[GGA-PBEsol] low-temperature monoclinic BaBiO3 (P21/c), +2% biaxial strain in the (001) plane: density of states N(E) averaged over approximately EF ± 0.4 eV = 0.091 states/eV per atom, elastic strain energy = 8.472 meV/atom, direction-averaged in-plane stress σip (positive for tension) = 4.294 GPa
[r2SCAN meta-GGA] tetragonal LNO327: density of states N(E) averaged over approximately EF ± 0.4 eV = 0.098 states/eV per atom, spin polarization near the Fermi level = 97.70 %, maximum local spin moment = 1.342 μ_B [measured: La3Ni2O7 (Cmcm): ordered moment 0.66 μB (powder, for Ni, 4 K, muon spin rotation)]